r²SCAN gives GaV3O9 [C2/c, no. 15] a rigidity modulus of 30 GPa and a Young's modulus (Y) of 74 GPa.
r2SCAN, for the best-conducting or the mean polarisation predicts that Ca7Tl2AlO2 [Amm2, no. 38] (remark: above a zero of ε1 at 0.68 eV that is too damped to count) has a lowest plasmon energy for the most conductive or the average polarisation of 8.48 eV.
HSE06 gives BaTeO3 [P21/m] a static εr of 15.9. Experiment gives BaTeO3 (phase not stated) a static permittivity of 10 (ceramic, microwave frequency).
Boltzmann equation in r2SCAN predicts that LuBiS3 [Pnma, no. 62] (temperature: 300) has a directionally averaged lattice contribution to the thermal conductivity at room temperature (DFT, r2SCAN) of 1.58 W m⁻¹ K⁻¹, a smallest principal value of the lattice thermal conductivity tensor at room temperature from the Boltzmann transport equation with r²SCAN of 0.89 W m⁻¹ K⁻¹, a max-to-min anisotropy ratio of the phonon thermal conductivity at room temperature from r²SCAN BTE calculations of 2.82, an average phonon broadening relative to mode frequency at room temperature from the BTE with the r2SCAN functional of 3.06 % and an off-diagonal share of the lattice thermal conductivity at room temperature from r2SCAN Boltzmann transport of 14.24 %.
r2SCAN+U predicts that La3MoO7 [Pmn21, no. 31] (remark: the magnetic order is undecided) has a magnetization M of 0.09 μ_B/atom.
r2SCAN+rVV10 gives InAsSe [Pnma, no. 62] (temperature: 300) a highest principal lattice thermal conductivity (LTC) at room temperature from an r2SCAN phonon BTE calculation of 9.69 W m⁻¹ K⁻¹, an isotopically pure average lattice thermal conductivity at room temperature (r2SCAN, BTE) of 4.62 W m⁻¹ K⁻¹, a 4-phonon to total scattering rate ratio for heat-carrying modes (phonon BTE, r2SCAN, 300 K) of 12.2 %, a phonon mean free path at 50% cumulative lattice thermal conductivity at room temperature (BTE, r2SCAN) of 34.6 nm, a r2SCAN-BTE κl ∥ a at room temperature of 2.29 W m⁻¹ K⁻¹ and a κph(300 K) parallel to b from the Peierls–Boltzmann equation at the r²SCAN level of 9.69 W m⁻¹ K⁻¹.
r2SCAN+rVV10 predicts that defect chalcopyrite HgIn2Te4 has a static εr of 13.9. Measurements on HgIn2Te4 (defect stannite, I-42m) find a static permittivity of 11.06 (single crystal, in the basal plane, 300 K, infrared reflectivity).
Meep, on r2SCAN with the gap of HSE06 predicts that cuprous aluminum chloride (CuAlCl4) [P-42c, no. 112] has a WGP extinction ratio at 193 nm of 7.1 dB and a TM transmittance of the wire-grid polarizer at 193 nm of 63 %.
r²SCAN predicts that Er2CuGa [P4/mmm] (remark: 4f moments left out) has a magnetization M of 0.00 μ_B/atom.
vdW-DF-cx gives LiSnP [R-3m, no. 166] a ΔEf of -0.37 eV per atom.
PBEsol predicts that Cs8NaAu6 [R-3, no. 148] has a magnetization M of 0.00 μ_B/atom.
r2SCAN+rVV10 predicts that Na7Cd5(312) surface [C2/m, no. 12] has a work function Φ of 3.19 eV.
r²SCAN predicts that ordered ZnTe0.5Se0.5 [R3m, no. 160] has a mass per unit volume of 5.46 g/cm^3, an energy relative to competing phases of 31 meV per atom and a cohesive energy Ec of 2.61 eV per atom.
r²SCAN predicts that MgGeO3 [P21/c] has a V/N of 11.3 A^3/atom. In experiments on MgGeO3 (C2/c), the volume is 10.88 Å³/atom (293 K, diffraction).
r2SCAN+rVV10 predicts that 2H-tantalum disulphide(0001) surface has a γ_surf of 0.19 J/m2.
r2SCAN+DMFT at 600 K with a fixed double counting, paramagnetic, with an assumed rate for phonons gives SmFe2Co2B [Cmm2, no. 35] a DMFT-calculated specific electrical resistance at 600 K of 137 micro-ohm cm and a paramagnetic-state thermoelectric power at 600 K from dynamical mean-field theory of 1 μV/K.